{"formula": "Cu3TaS2Te2", "sg": "Cmm2", "case": "at 6 GPa", "xc": "HSE12s", "theoretical lowest direct band-gap energy E_dir [eV]": 2.027}
{"formula": "cadmium hafnate", "sg": "R-3", "case": "at the lattice parameters of MgHfO3", "xc": "HSE06 hybrid DFT", "theoretical lowest direct band-gap energy E_dir [eV]": 5.483}
{"formula": "NaAg2YCl6", "sg": "R-3", "xc": "HSE06 hybrid DFT", "theoretical lowest direct band-gap energy E_dir [eV]": 4.772}
{"formula": "orthorhombic germanium(II) sulfide", "xc": "DD-RSH-CAM", "theoretical lowest direct band-gap energy E_dir [eV]": 1.776, "lab value": "smallest direct gap = 1.6 eV (single crystal, room-temperature absorption)"}
{"formula": "Ca2SiSe5", "sg": "Cm", "xc": "HSE06 hybrid DFT", "theoretical lowest direct band-gap energy E_dir [eV]": 1.546}
{"formula": "magnesium carbodiimide", "sg": "R-3m", "case": "biaxial ε∥ = +1%, (0001) plane", "xc": "r2SCAN meta-GGA", "theoretical lowest direct band-gap energy E_dir [eV]": 5.106}
{"formula": "HgBeZn2S2Se2", "sg": "P2", "case": "strained +1.5% in shear between [001] and [010]", "xc": "DD-RSH-CAM", "theoretical lowest direct band-gap energy E_dir [eV]": 2.485}
{"formula": "ScKTe2", "sg": "P-3m1", "xc": "GW (G0W0@r²SCAN)", "theoretical lowest direct band-gap energy E_dir [eV]": 2.549}
{"formula": "Sr2Ca2Zn2P2BiSb", "sg": "Cm", "xc": "HSE06 hybrid DFT", "theoretical lowest direct band-gap energy E_dir [eV]": 0.742}
{"formula": "ordered InP0.5As0.5", "sg": "P3m1", "case": "biaxial ε∥ = -2.4%, (0001) plane", "xc": "HSE06 hybrid DFT", "theoretical lowest direct band-gap energy E_dir [eV]": 0.614}
{"formula": "CsRbKSb", "sg": "F-43m", "xc": "DFT-LDA", "theoretical lowest direct band-gap energy E_dir [eV]": 0.754}
{"formula": "Pb3GeO8", "sg": "R-3", "xc": "HISS+SOC", "theoretical lowest direct band-gap energy E_dir [eV]": 1.018}
{"formula": "Ba2AuP", "sg": "R3m", "xc": "MS2", "theoretical lowest direct band-gap energy E_dir [eV]": 0.922}
{"formula": "lithium indium disulfide", "sg": "P-4m2", "xc": "r2SCAN meta-GGA", "theoretical lowest direct band-gap energy E_dir [eV]": 2.357, "lab value": "LiInS2 (Pna21): band gap = 3.59 eV (298 K)"}
{"formula": "calcium ferrite-type strontium indium oxide", "xc": "PBE0", "theoretical lowest direct band-gap energy E_dir [eV]": 4.259, "lab value": "band gap = 3.6 eV (tunnel structure)"}
{"formula": "Hf2SnGeO8", "sg": "C222", "xc": "GW (G0W0@PBEsol)", "theoretical lowest direct band-gap energy E_dir [eV]": 4.904}